First-principles data

We ran mBEEF on V5Ge (space group Cmmm, #65) (15 GPa) and found that its atomic volume is 12 A^3/atom.
We ran LDA on ordered Ba0.25Ca0.75S (space group P4/mmm, #123) and found that its elastic modulus C13 is 21.54 GPa, its elastic modulus C33 is 140.9 GPa, its elastic modulus C44 is 26.92 GPa, its polycrystalline Poisson's ratio ν (Hill average) is 0.249, its longitudinal sound velocity v_l (polycrystalline) is 5.760 km s⁻¹ and its polycrystalline shear wave velocity is 3.331 km s⁻¹.
When CoPt3Si8 (space group Pm-3m, #221) is calculated with vdW-DF2, the electronic DOS in a window of about ±0.4 eV centered on the Fermi energy is 0.314 states/eV per atom.
When La6Pb3O2 (space group I4/mmm, #139) (in the unit cell of La6Sn3O2) is calculated with r2SCAN+rVV10, the electronic DOS in a window of about ±0.4 eV centered on the Fermi energy is 0.490 states/eV per atom.
When Zr3PtAl3Si2 (space group P-62m, #189) is calculated with HSE12s+SOC, the atomic volume is 17 A^3/atom.
When Ra2SrCaBr8 (space group C2/m, #12) (uniaxially strained by +2% along [010]) is calculated with HSE06, the atomic volume is 37 A^3/atom.
We ran r2SCAN on InGa2Sn (space group Fm-3m, #225) and found that its computed E_g is 0.0 eV.
When lonsdaleite silicon (sheared by +3% between the [1-100] and [0001] axes) is calculated with HSE06, the nearest-neighbor distance averaged over all atoms is 2.344 Å, the shortest Si nearest-neighbour distance is 2.342 Å and the maximum first-shell bond length around silicon is 2.369 Å.
We ran HSE06 on BaAu2SnTe4 (space group I222, #23) and found that its computed minimum direct energy gap is 0.905 eV and its directional harmonic mean hole mass ⟨1/m_h*⟩⁻¹ is 0.520 m₀.
When WAs2 (tungsten diarsenide) (space group C2/m, #12) (biaxial ε_∥ = -1%, (001) plane) is calculated with HSE06, the computed E_g is 0.0 eV.
When CdHgZn4S6 (space group P3m1, #156) is calculated with r2SCANh, the computed minimum direct energy gap is 1.799 eV.
We ran EAM (force field) on Pt7Pd (space group Fm-3m, #225) (remark: without LO-TO splitting) and found that its top zone-centre optical mode is 189 cm⁻¹.
When Sc3HfZr2Ni6 (space group C2/m) (+2% biaxial strain in the (001) plane) is calculated with vdW-DF-cx, the computed E_g is 0.0 eV.
When Rh5Ni (space group P4/mmm, #123) (uniaxially strained by +2% along [001]) is calculated with MACE-MPA-0 (machine-learned potential), the atomic volume is 14 A^3/atom.
We ran SevenNet-l3i5 (machine-learned potential) on Lu2NiZn (space group Amm2, #38) (remark: without LO-TO splitting) and found that its top zone-centre optical mode is 165 cm⁻¹.
When hexagonal cadmium telluride is calculated with r2SCAN+rVV10, the atomic volume is 35 A^3/atom. When CdTe (F-43m) is measured, the volume is 34.01 Å³/atom (diffraction).
When Rb2LuGaCl6 (space group R-3) is calculated with PET-OMAD-S (machine-learned potential), the largest normal-mode wavenumber at the simulation cell's Brillouin-zone center is 259.0 cm⁻¹.
We ran DD-r2SCANH on double perovskite tricalcium tungstate (sheared by +1.5% between the [100] and [010] axes) and found that its computed E_g is 5.7 eV. In the lab, unstrained Ca3WO6 (P21/c) shows a band gap of 3.6 eV (powder, diffuse reflectance).
When Ti3Ta2NbCu3Ru3 (space group Cmm2, #35) is calculated with PET-OMat-S (machine-learned potential), the atomic volume is 15 A^3/atom.
We ran r2SCAN+D3(BJ) on In4Se5S (space group Cm) and found that its volumetric mass density is 5.778 g/cc, its nearest-neighbor distance averaged over all atoms is 2.609 Å, its lattice constant a is 18.92 Å, its length of lattice vector b is 3.907 Å, its c is 6.927 Å and its lattice angle β of the conventional cell is 96.06 deg.
When Ta2HfC3 (space group Immm) is calculated with PBEsol, the lowest optical phonon frequency at Γ (imaginary shown as negative) is 130.4 cm⁻¹, the electron-phonon interaction constant lambda is 0.583 and the electronic mean free path ℓ at room temperature is 6.245 nm.
We ran HSE06 on HfRh (space group Pmma) and found that its electronic DOS in a window of about ±0.2 eV centered on the Fermi energy is 0.489 states/eV per atom and its avg. Fermi velocity v_F is 5.693 10⁵ m/s.
When HfZr2GeO8 (space group Cmm2) is calculated with r2SCAN, the atomic volume is 12 A^3/atom.
When chalcopyrite silver aluminum telluride is calculated with PBEsol (remark: without LO-TO splitting), the top zone-centre optical mode is 311 cm⁻¹.
We ran PET-OMAD-S (machine-learned potential) on Hg3SbS4 (space group P-43m) and found that its E_f is 0.0 eV atom⁻¹.
When ordered Sr0.5Ca0.5Sb2 (space group P-1, #2) (biaxial ε_∥ = +0.5%, (001) plane) is calculated with r2SCAN, the ε_⊥ (normal to the (001) plane) is -0.448 %.
We ran r2SCAN+rVV10 on YCoAl5 (space group P4/mmm, #123) (+3% uniaxial deformation along [100], cell otherwise fixed) and found that its electronic DOS in a window of about ±0.2 eV centered on the Fermi energy is 0.264 states/eV per atom, its strain-induced change in total energy is 9.676 meV atom⁻¹ and its σ_uniaxial (tensile > 0) is 6.013 GPa.
We ran r2SCAN on NiSbO2 (space group C222_1, #20) (uniaxially strained by +1% along [100]) (remark: without LO-TO splitting) and found that its top zone-centre optical mode is 571 cm⁻¹.
We ran PBEsol on LiLaSe2 (space group P-3m1, #164) and found that its total (electronic + ionic) dielectric constant is 29.
When CaMgRb2I6 (space group Pm) is calculated with HSE06, the computed minimum direct energy gap is 3.918 eV.
We ran EV93 on Mg2AgInSe4 (space group I-42m) (+1.5% biaxial strain in the (100) plane) and found that its average electronic part of the relative permittivity is 5.493 and its long-wavelength refractive index n_∞ averaged over polarisation directions is 2.344.
We ran PBEsol on MgCdSSe (space group P3m1) (remark: without LO-TO splitting) and found that its top zone-centre optical mode is 311 cm⁻¹.